Computed values

According to MACE-MPA-0 (machine-learned potential), L21 LaAg2In ((110) in-plane biaxial strain of +2.25%) has an energy relative to the unstrained cell of 5.113 meV/atom and a mean in-plane stress, positive in tension of 1.456 GPa.

At the DFT-PBEsol level, BaPbHf2O6 [Pmm2] (uniaxial strain ∥ [001]: +2.4%) (remark: without LO-TO splitting) shows a highest zone-center phonon of 748 cm-1.

At the DFT-r2SCAN level, ordered Al0.25In0.75N [Cm] shows a hole mass (harmonic mean over directions) of 0.293 m_e.

According to DFT (LDA), TiPtNi2Si4 [Pm] has a density of states within about 0.2 eV of the Fermi level of 0.503 states/eV per atom.

According to DFT-PBE, ZrNbN2 [Imma] (uniaxial strain ∥ [100]: +1%) has a density of states within about 0.4 eV of the Fermi level of 0.393 states/eV per atom.

According to DFT-PBE, Cs2MnFeS4 [Imm2] (-2% biaxial strain in the (001) plane) (remark: not the ground state) has a lattice constant a of 7.059 Å, a lattice constant b of 11.91 Å, a lattice constant c of 5.473 Å, a density of 3.645 g/cm³, a mean distance to the nearest neighbour of 2.497 Å and a shortest distance from Fe to its first shell of neighbours of 2.211 Å.

At the PET-MAD-S 1.6 (machine-learned potential) level, SiO2 [C2/c] shows a volume of 14.4 Å³/atom. Experiment gives it a volume of 17.22 Å³/atom (diffraction).

According to MACE-MPA-0 (machine-learned potential), ordered NbAs0.5P0.5 [Imm2] ((001) in-plane biaxial strain of -0.8%) has a volume of 16.4 Å³/atom.